Calculated properties

compound & symmetry & theory & result & measured \\
\hline
Ca1 Cu5 & P6/mmm, No. 191 & DFT (r2SCAN) & slope of wavenumber versus pressure for the highest mode at the Brillouin zone centre 5.06 cm⁻¹ per GPa; Grüneisen constant of the highest-wavenumber vibration at the Brillouin zone centre 1.98; Raman pressure coefficient ∂ω/∂p (highest-frequency Raman line) 2.60 cm⁻¹ per GPa; lowest Grüneisen coefficient of Brillouin-zone-centre vibrations with frequencies exceeding 50 cm⁻¹ -0.21; bulk modulus under hydrostatic pressure 103 GPa & - \\
P1 Tc1 & Pnma, No. 62 & DFT (r2SCAN) & slope of wavenumber versus pressure for the highest mode at the Brillouin zone centre 2.60 cm⁻¹ per GPa; Grüneisen constant of the highest-wavenumber vibration at the Brillouin zone centre 1.39; Raman pressure coefficient ∂ω/∂p (highest-frequency Raman line) 2.58 cm⁻¹ per GPa; lowest Grüneisen coefficient of Brillouin-zone-centre vibrations with frequencies exceeding 50 cm⁻¹ 1.30; bulk modulus under hydrostatic pressure 231 GPa & - \\
K4ZnBeO4 & I222 & DFT (r2SCAN) & slope of wavenumber versus pressure for the highest mode at the Brillouin zone centre 8.47 cm⁻¹ per GPa; Grüneisen constant of the highest-wavenumber vibration at the Brillouin zone centre 0.67; Raman pressure coefficient ∂ω/∂p (highest-frequency Raman line) 8.47 cm⁻¹ per GPa; lowest Grüneisen coefficient of Brillouin-zone-centre vibrations with frequencies exceeding 50 cm⁻¹ 0.36; bulk modulus under hydrostatic pressure 51 GPa; maximum zone-center phonon frequency without the nonanalytic correction 637 1/cm & - \\
RhP$_3$ (rhodium triphosphide) & Im$\bar{3}$, No. 204 & DFT (r2SCAN) & slope of wavenumber versus pressure for the highest mode at the Brillouin zone centre 3.66 cm⁻¹ per GPa; Grüneisen constant of the highest-wavenumber vibration at the Brillouin zone centre 1.24; Raman pressure coefficient ∂ω/∂p (highest-frequency Raman line) 4.40 cm⁻¹ per GPa; lowest Grüneisen coefficient of Brillouin-zone-centre vibrations with frequencies exceeding 50 cm⁻¹ -0.06; bulk modulus under hydrostatic pressure 162 GPa; maximum zone-center phonon frequency without the nonanalytic correction 478 1/cm & - \\
Ni1 P3 Si2 & Cmc2$_1$, No. 36 & DFT (r2SCAN) & slope of wavenumber versus pressure for the highest mode at the Brillouin zone centre 5.76 cm⁻¹ per GPa; Grüneisen constant of the highest-wavenumber vibration at the Brillouin zone centre 1.29; Raman pressure coefficient ∂ω/∂p (highest-frequency Raman line) 5.76 cm⁻¹ per GPa; lowest Grüneisen coefficient of Brillouin-zone-centre vibrations with frequencies exceeding 50 cm⁻¹ -0.84; bulk modulus under hydrostatic pressure 114 GPa; maximum zone-center phonon frequency without the nonanalytic correction 509 1/cm & - \\
Rb2LiScCl6 & Fm-3m & DFT (r2SCAN) & slope of wavenumber versus pressure for the highest mode at the Brillouin zone centre 10.28 cm⁻¹ per GPa; Grüneisen constant of the highest-wavenumber vibration at the Brillouin zone centre 0.86; Raman pressure coefficient ∂ω/∂p (highest-frequency Raman line) 12.15 cm⁻¹ per GPa; lowest Grüneisen coefficient of Brillouin-zone-centre vibrations with frequencies exceeding 50 cm⁻¹ 0.86; bulk modulus under hydrostatic pressure 26 GPa; maximum zone-center phonon frequency without the nonanalytic correction 311 1/cm & - \\
AcNbO4 & I41/a & DFT (r2SCAN) & slope of wavenumber versus pressure for the highest mode at the Brillouin zone centre 2.63 cm⁻¹ per GPa; Grüneisen constant of the highest-wavenumber vibration at the Brillouin zone centre 0.35; Raman pressure coefficient ∂ω/∂p (highest-frequency Raman line) 2.63 cm⁻¹ per GPa; lowest Grüneisen coefficient of Brillouin-zone-centre vibrations with frequencies exceeding 50 cm⁻¹ -2.37; bulk modulus under hydrostatic pressure 109 GPa; maximum zone-center phonon frequency without the nonanalytic correction 814 1/cm & - \\
Cu3 Li1 N2 Na2 & C2/m, No. 12 & DFT (r2SCAN) & slope of wavenumber versus pressure for the highest mode at the Brillouin zone centre 19.89 cm⁻¹ per GPa; Grüneisen constant of the highest-wavenumber vibration at the Brillouin zone centre 1.52; Raman pressure coefficient ∂ω/∂p (highest-frequency Raman line) 9.81 cm⁻¹ per GPa; lowest Grüneisen coefficient of Brillouin-zone-centre vibrations with frequencies exceeding 50 cm⁻¹ -0.39; bulk modulus under hydrostatic pressure 60 GPa; maximum zone-center phonon frequency without the nonanalytic correction 784 1/cm & - \\
Cd1 In1 La1 Pt2 & I$\bar{4}$m2, No. 119 & DFT (r2SCAN) & slope of wavenumber versus pressure for the highest mode at the Brillouin zone centre 3.32 cm⁻¹ per GPa; Grüneisen constant of the highest-wavenumber vibration at the Brillouin zone centre 2.17; Raman pressure coefficient ∂ω/∂p (highest-frequency Raman line) 3.32 cm⁻¹ per GPa; lowest Grüneisen coefficient of Brillouin-zone-centre vibrations with frequencies exceeding 50 cm⁻¹ 1.96; bulk modulus under hydrostatic pressure 104 GPa & - \\
Sc3Ga3Al2O12 & Ia-3d & DFT (r2SCAN) & slope of wavenumber versus pressure for the highest mode at the Brillouin zone centre 4.33 cm⁻¹ per GPa; Grüneisen constant of the highest-wavenumber vibration at the Brillouin zone centre 0.97; Raman pressure coefficient ∂ω/∂p (highest-frequency Raman line) 4.33 cm⁻¹ per GPa; lowest Grüneisen coefficient of Brillouin-zone-centre vibrations with frequencies exceeding 50 cm⁻¹ 0.06; bulk modulus under hydrostatic pressure 186 GPa; maximum zone-center phonon frequency without the nonanalytic correction 824 1/cm & - \\
K2 Li2 Se4 Si1 & C222, No. 21 & DFT (r2SCAN) & slope of wavenumber versus pressure for the highest mode at the Brillouin zone centre 12.36 cm⁻¹ per GPa; Grüneisen constant of the highest-wavenumber vibration at the Brillouin zone centre 0.57; Raman pressure coefficient ∂ω/∂p (highest-frequency Raman line) 12.36 cm⁻¹ per GPa; lowest Grüneisen coefficient of Brillouin-zone-centre vibrations with frequencies exceeding 50 cm⁻¹ 0.20; bulk modulus under hydrostatic pressure 21 GPa & - \\
Ni1 P1 Sc1 & F$\bar{4}$3m, No. 216 & DFT (r2SCAN) & slope of wavenumber versus pressure for the highest mode at the Brillouin zone centre 3.96 cm⁻¹ per GPa; Grüneisen constant of the highest-wavenumber vibration at the Brillouin zone centre 1.76; Raman pressure coefficient ∂ω/∂p (highest-frequency Raman line) 3.96 cm⁻¹ per GPa; lowest Grüneisen coefficient of Brillouin-zone-centre vibrations with frequencies exceeding 50 cm⁻¹ 1.76; bulk modulus under hydrostatic pressure 140 GPa; maximum zone-center phonon frequency without the nonanalytic correction 314 1/cm & - \\
Ca3Y5P4 & R-3m & DFT (r2SCAN) & slope of wavenumber versus pressure for the highest mode at the Brillouin zone centre 5.71 cm⁻¹ per GPa; Grüneisen constant of the highest-wavenumber vibration at the Brillouin zone centre 0.78; Raman pressure coefficient ∂ω/∂p (highest-frequency Raman line) 5.71 cm⁻¹ per GPa; lowest Grüneisen coefficient of Brillouin-zone-centre vibrations with frequencies exceeding 50 cm⁻¹ 0.76; bulk modulus under hydrostatic pressure 44 GPa & - \\
RaBe2N2 & I4/mcm & DFT (r2SCAN) & slope of wavenumber versus pressure for the highest mode at the Brillouin zone centre 12.46 cm⁻¹ per GPa; Grüneisen constant of the highest-wavenumber vibration at the Brillouin zone centre 1.22; Raman pressure coefficient ∂ω/∂p (highest-frequency Raman line) 12.46 cm⁻¹ per GPa; lowest Grüneisen coefficient of Brillouin-zone-centre vibrations with frequencies exceeding 50 cm⁻¹ -8.54; bulk modulus under hydrostatic pressure 96 GPa; maximum zone-center phonon frequency without the nonanalytic correction 976 1/cm & - \\
Bi1 La1 Nb2 O8 & C2, No. 5 & DFT (r2SCAN) & slope of wavenumber versus pressure for the highest mode at the Brillouin zone centre 1.17 cm⁻¹ per GPa; Grüneisen constant of the highest-wavenumber vibration at the Brillouin zone centre 0.19; Raman pressure coefficient ∂ω/∂p (highest-frequency Raman line) 1.17 cm⁻¹ per GPa; lowest Grüneisen coefficient of Brillouin-zone-centre vibrations with frequencies exceeding 50 cm⁻¹ -0.13; bulk modulus under hydrostatic pressure 126 GPa; maximum zone-center phonon frequency without the nonanalytic correction 776 1/cm & - \\
BaSi8 & R-3m & DFT (r2SCAN) & slope of wavenumber versus pressure for the highest mode at the Brillouin zone centre 6.10 cm⁻¹ per GPa; Grüneisen constant of the highest-wavenumber vibration at the Brillouin zone centre 0.96; Raman pressure coefficient ∂ω/∂p (highest-frequency Raman line) 6.10 cm⁻¹ per GPa; lowest Grüneisen coefficient of Brillouin-zone-centre vibrations with frequencies exceeding 50 cm⁻¹ -0.92; bulk modulus under hydrostatic pressure 77 GPa; maximum zone-center phonon frequency without the nonanalytic correction 493 1/cm & - \\
K4 P2 S6 & C2/m, No. 12 & DFT (r2SCAN) & slope of wavenumber versus pressure for the highest mode at the Brillouin zone centre 8.58 cm⁻¹ per GPa; Grüneisen constant of the highest-wavenumber vibration at the Brillouin zone centre 0.26; Raman pressure coefficient ∂ω/∂p (highest-frequency Raman line) 8.16 cm⁻¹ per GPa; lowest Grüneisen coefficient of Brillouin-zone-centre vibrations with frequencies exceeding 50 cm⁻¹ 0.10; bulk modulus under hydrostatic pressure 17 GPa; maximum zone-center phonon frequency without the nonanalytic correction 570 1/cm & - \\
Ba1 N1 O2 Pa1 & P4/mbm, No. 127 & DFT (r2SCAN) & slope of wavenumber versus pressure for the highest mode at the Brillouin zone centre 5.90 cm⁻¹ per GPa; Grüneisen constant of the highest-wavenumber vibration at the Brillouin zone centre 1.17; pressure derivative of the highest Raman-active phonon frequency 7.15 cm⁻¹ per GPa; lowest Grüneisen coefficient of Brillouin-zone-centre vibrations with frequencies exceeding 50 cm⁻¹ -0.39; bulk modulus under hydrostatic pressure 137 GPa; maximum zone-center phonon frequency without the nonanalytic correction 689 1/cm & - \\
inverse perovskite lithium barium fluoride & - & DFT (r2SCAN) & slope of wavenumber versus pressure for the highest mode at the Brillouin zone centre 9.34 cm⁻¹ per GPa; Grüneisen constant of the highest-wavenumber vibration at the Brillouin zone centre 1.97; lowest Grüneisen coefficient of Brillouin-zone-centre vibrations with frequencies exceeding 50 cm⁻¹ 1.20; bulk modulus under hydrostatic pressure 80 GPa; maximum zone-center phonon frequency without the nonanalytic correction 380 1/cm & - \\
MgF$_2$ (magnesium fluoride) & Pbcn, No. 60 & DFT (r2SCAN) & slope of wavenumber versus pressure for the highest mode at the Brillouin zone centre 6.68 cm⁻¹ per GPa; Grüneisen constant of the highest-wavenumber vibration at the Brillouin zone centre 1.29; pressure derivative of the highest Raman-active phonon frequency 6.68 cm⁻¹ per GPa; lowest Grüneisen coefficient of Brillouin-zone-centre vibrations with frequencies exceeding 50 cm⁻¹ -0.82; bulk modulus under hydrostatic pressure 101 GPa; maximum zone-center phonon frequency without the nonanalytic correction 525 1/cm & MgF2 (P42/mnm): highest zone-centre phonon 515 cm⁻¹ (polarized Raman scattering at room temperature) \\
CsAlS2 & C2/c & DFT (r2SCAN) & slope of wavenumber versus pressure for the highest mode at the Brillouin zone centre 8.81 cm⁻¹ per GPa; Grüneisen constant of the highest-wavenumber vibration at the Brillouin zone centre 0.26; Raman pressure coefficient ∂ω/∂p (highest-frequency Raman line) 8.81 cm⁻¹ per GPa; lowest Grüneisen coefficient of Brillouin-zone-centre vibrations with frequencies exceeding 50 cm⁻¹ 0.15; bulk modulus under hydrostatic pressure 16 GPa & - \\
ZrGeO$_4$ (zirconium germanate) & I4$_1$/amd, No. 141 & DFT (r2SCAN) & slope of wavenumber versus pressure for the highest mode at the Brillouin zone centre 5.90 cm⁻¹ per GPa; Grüneisen constant of the highest-wavenumber vibration at the Brillouin zone centre 1.36; Raman pressure coefficient ∂ω/∂p (highest-frequency Raman line) 5.90 cm⁻¹ per GPa; lowest Grüneisen coefficient of Brillouin-zone-centre vibrations with frequencies exceeding 50 cm⁻¹ -9.22; bulk modulus under hydrostatic pressure 210 GPa; maximum zone-center phonon frequency without the nonanalytic correction 909 1/cm & ZrGeO4 (I41/a): highest zone-centre phonon 802 cm⁻¹ (powder, Raman spectroscopy) \\
As1 Lu1 O1 Zn1 & R$\bar{3}$m, No. 166 & DFT (r2SCAN) & slope of wavenumber versus pressure for the highest mode at the Brillouin zone centre 2.93 cm⁻¹ per GPa; Grüneisen constant of the highest-wavenumber vibration at the Brillouin zone centre 0.62; Raman pressure coefficient ∂ω/∂p (highest-frequency Raman line) 2.93 cm⁻¹ per GPa; lowest Grüneisen coefficient of Brillouin-zone-centre vibrations with frequencies exceeding 50 cm⁻¹ 0.42; bulk modulus under hydrostatic pressure 103 GPa; maximum zone-center phonon frequency without the nonanalytic correction 489 1/cm & - \\
As1 Cu1 N2 Th2 & P6$_3$/mmc, No. 194 & DFT (r2SCAN) & slope of wavenumber versus pressure for the highest mode at the Brillouin zone centre 1.92 cm⁻¹ per GPa; Grüneisen constant of the highest-wavenumber vibration at the Brillouin zone centre 0.40; Raman pressure coefficient ∂ω/∂p (highest-frequency Raman line) 2.39 cm⁻¹ per GPa; lowest Grüneisen coefficient of Brillouin-zone-centre vibrations with frequencies exceeding 50 cm⁻¹ -4.58; bulk modulus under hydrostatic pressure 126 GPa; maximum zone-center phonon frequency without the nonanalytic correction 600 1/cm & - \\
LaAu3In4 & P4/mmm & DFT (r2SCAN) & slope of wavenumber versus pressure for the highest mode at the Brillouin zone centre 4.28 cm⁻¹ per GPa; Grüneisen constant of the highest-wavenumber vibration at the Brillouin zone centre 2.30; Raman pressure coefficient ∂ω/∂p (highest-frequency Raman line) 4.28 cm⁻¹ per GPa; lowest Grüneisen coefficient of Brillouin-zone-centre vibrations with frequencies exceeding 50 cm⁻¹ 1.92; bulk modulus under hydrostatic pressure 85 GPa & - \\
Ga2 In2 P2 Rb1 & Immm, No. 71 & DFT (r2SCAN) & slope of wavenumber versus pressure for the highest mode at the Brillouin zone centre 13.38 cm⁻¹ per GPa; Grüneisen constant of the highest-wavenumber vibration at the Brillouin zone centre 1.61; Raman pressure coefficient ∂ω/∂p (highest-frequency Raman line) 13.38 cm⁻¹ per GPa; lowest Grüneisen coefficient of Brillouin-zone-centre vibrations with frequencies exceeding 50 cm⁻¹ 0.43; bulk modulus under hydrostatic pressure 43 GPa & - \\
Ge1 Hf2 O8 Zr1 & I$\bar{4}$2m, No. 121 & DFT (r2SCAN) & slope of wavenumber versus pressure for the highest mode at the Brillouin zone centre 3.20 cm⁻¹ per GPa; Grüneisen constant of the highest-wavenumber vibration at the Brillouin zone centre 0.92; Raman pressure coefficient ∂ω/∂p (highest-frequency Raman line) 3.20 cm⁻¹ per GPa; lowest Grüneisen coefficient of Brillouin-zone-centre vibrations with frequencies exceeding 50 cm⁻¹ 0.40; bulk modulus under hydrostatic pressure 222 GPa; maximum zone-center phonon frequency without the nonanalytic correction 768 1/cm & - \\
Cu1 Li2 S4 V1 & P$\bar{4}$2m, No. 111 & DFT (r2SCAN) & slope of wavenumber versus pressure for the highest mode at the Brillouin zone centre 11.67 cm⁻¹ per GPa; Grüneisen constant of the highest-wavenumber vibration at the Brillouin zone centre 0.41; Raman pressure coefficient ∂ω/∂p (highest-frequency Raman line) 11.67 cm⁻¹ per GPa; lowest Grüneisen coefficient of Brillouin-zone-centre vibrations with frequencies exceeding 50 cm⁻¹ -1.48; bulk modulus under hydrostatic pressure 18 GPa; maximum zone-center phonon frequency without the nonanalytic correction 502 1/cm & - \\
CsBrF & I4/mmm & DFT (r2SCAN) & slope of wavenumber versus pressure for the highest mode at the Brillouin zone centre 8.39 cm⁻¹ per GPa; Grüneisen constant of the highest-wavenumber vibration at the Brillouin zone centre 0.60; Raman pressure coefficient ∂ω/∂p (highest-frequency Raman line) 8.39 cm⁻¹ per GPa; lowest Grüneisen coefficient of Brillouin-zone-centre vibrations with frequencies exceeding 50 cm⁻¹ 0.55; bulk modulus under hydrostatic pressure 19 GPa; maximum zone-center phonon frequency without the nonanalytic correction 274 1/cm & - \\